First-principles data

| Crystal | Space group | System | Functional | Remark | Result | expt. |
|---|---|---|---|---|---|---|
| WSTe | Pm, #6 | sheet, 1 layer thick | DFT-r2SCAN | - | calculated E_g 1.35 eV | - |
| HfNbNiGe2 | C2/m | Pt substituting for Ni, 1 in 6 | TM | - | DOS within ~0.4 eV of E_F 0.497 states/eV per atom | - |
| PbFe2P4O14 | P-1, #2 | neutral O-site vacancy (site 5 of 7), 42-site supercell, all Δμ = 0 relative to the elemental phases | DFT (LDA) | not the ground state; doubtful: it includes the strain energy of another functional's geometry | defect formation enthalpy ΔH_f 4.48 eV | - |
| Ta3Nb3As2P4 | Imm2, #44 | - | HSEsol | - | DOS within ~0.4 eV of E_F 0.132 states/eV per atom | - |
| Co8Au(001) surface | I4/mmm, #139 | 3.5 Å slab | DFT-HSE06 | - | calculated E_g 0.00 eV | - |
| orthorhombic SiAs2 | Pbam | sheet, 1 layer | DFT (LDA) | - | CBM depth below vacuum 3.90 eV | - |
| Sc3InS6 | R3, #146 | As dopant on a S site (site 2 of 2), site fraction 1/24 | DFT (LDA) | - | calculated energy gap between occupied and unoccupied states 0.269 eV | - |
| Ti13Si3 | Pmm2, #25 | neutral Ti-site vacancy (site 7 of 9), simulation box of 32 atoms | DFT-PBEsol | - | DOS within ~0.4 eV of E_F 1.140 states/eV per atom | - |
| Ba2Mg3Pt2(110) surface | C2/m, #12 | 8.0 Å slab | DFT-PBEsol | - | DOS within ~0.2 eV of E_F 0.468 states/eV per atom | - |
| AuAg4Al | Cmmm | (010) surface, 18.8 Å film | DFT-HSE06 | doubtful: it includes the strain energy of another functional's geometry | γ_surf 0.97 J/m² | - |
| WAlO4 | Cmmm, #65 | Ag dopant on a W site, site fraction 1/4 | AM05 | doubtful: a missing or small moment may come from starting with too little spin, or none | DOS within ~0.4 eV of E_F 0.070 states/eV per atom | - |
| Ni6GaAl5 | Cmmm, #65 | - | DFT-PBEsol | without LO-TO splitting | ω_max(Γ) 371 cm-1 | - |
| AgCuF3(001) surface | Pnma, #62 | 11.0 Å slab | DFT-PBEsol | doubtful | highest spin magnetic moment among all atomic sites 0.553 μB | - |
| Co3PdNi2(101) surface | P4/mmm, #123 | 4.9 Å slab | DFT-HSE06 | doubtful | workfunction 4.31 eV | - |
| Mg2Au4AgAl(11-20) surface | R-3m, #166 | 6.8 Å slab | DFT-r2SCAN | - | DOS within ~0.2 eV of E_F 0.365 states/eV per atom | - |
| TaSi2 | P3_112, #151 | Sn dopant on a Si site, site fraction 1/18 | MACE-MPA-0 (machine-learned potential) | - | energy of substitution 2.18 eV | - |
| HfNiCuIn | P-3m1, #164 | Ta dopant on a Hf site, site fraction 1/8 | DFT-PBEsol | - | DOS within ~0.4 eV of E_F 0.518 states/eV per atom | - |
| BiSeI | P21/m | sheet, 1 layer | PBEsol+D3(BJ) | - | calculated E_g 1.46 eV | bulk BiSeI (Pnma): band gap = 1.31 eV (single crystal, optical measurement) |
| Sc3Ir2In3 | P-62m, #189 | - | AM05 | - | DOS within ~0.4 eV of E_F 0.610 states/eV per atom | - |
| Au4AlP10 | R3m, #160 | - | rMS-RPBEl | - | DOS within ~0.4 eV of E_F 0.207 states/eV per atom | - |
| YNpSb2 | P4/mmm, #123 | - | DFT-HSE06 | doubtful: the cell isn't fully relaxed | magnetic moment per atom 0.99 μB/atom | - |
| Li2LaSbO4 | Imma, #74 | - | mBJ | - | electron band mass 0.34 m₀ | - |
| Hf2ZrFe | Cmc2_1, #36 | - | SevenNet-0 (machine-learned potential) | - | average volume per atom 19.7 Å³/atom | - |
| CuAlSeTe | Cc, #9 | - | DFT-HSE06 | - | cell parameter a 8.276 Å; cell length b 8.277 Å; c-axis lattice parameter 7.037 Å; D_calc 5.000 g/cc; mean NN distance 2.473 Å; lattice angle β of the conventional cell 125.0 ° | - |
| Mg2Cd2ZnS5 | Cm | (010) surface, 4.0 Å film | DFT-HSE06 | - | calculated E_g 3.83 eV | - |
| ScMnGe | P31m | neutral Sc vacancy, 27-atom cell | DFT-PBEsol | - | DOS within ~0.4 eV of E_F 0.755 states/eV per atom; spin polarisation near the Fermi level -27.24 %; net spin magnetization integrated over the cell 19.82 μB; highest spin magnetic moment among all atomic sites 2.481 μB | - |
| CsScS2 | R3m, #160 | P dopant on a S site (site 2 of 2), site fraction 1/14 | DFT-r2SCAN | - | energy of substitution 3.32 eV | - |
| CaHf4Zn5 | P4/mmm | - | DFT-PBEsol | - | average volume per atom 18.2 Å³/atom | - |
| V8Sn | - | (101) film, about 12 Å thick ({310} on the underlying cubic axes), with Ge for the outermost Sn | DFT-r2SCAN | - | workfunction 3.62 eV | - |
| SrAuBi(110) surface | F-43m, #216 | 5.0 Å slab | PET-OMat-S (machine-learned potential) | - | γ_surf 0.47 J/m² | - |
| ordered PtS0.2Se1.6Te0.2 | P3m1, #156 | neutral Se-site vacancy (site 8 of 8), simulation box of 45 atoms | r2SCAN+D3(BJ) | - | average outward displacement of the defect's nearest neighbors 0.029 Å; largest atomic shift in the host crystal 0.077 Å | - |
| LaTaN2O | Pmc21 | neutral Ta vacancy, 40-atom cell, from the pure elements | DFT-r2SCAN | doubtful | defect formation enthalpy ΔH_f 13.68 eV | - |